DFT results

formula & space group & system & method & result & measured \\
\hline
Fe$_3$B & Pnma & uniaxial strain ε = +1% along [001] & PBEsol & magnetic moment 1.2 μB/atom & - \\
Na$_2$TlBr$_3$ & Immm & - & HSE06+BSE & refractive index at 589 nm with excitons 2.283 & - \\
Ru$_5$Pt$_2$Ni & R$\bar{3}$m & - & PBEsol+DMFT & theoretical band gap 0.0 eV & - \\
Ni2In-type CaH$_2$ & - & relaxed from Cmcm & OFR2 & volume 11 Å³/atom & CaH2 (Pnma): volume = 12.25 Å³/atom (150 K, diffraction) \\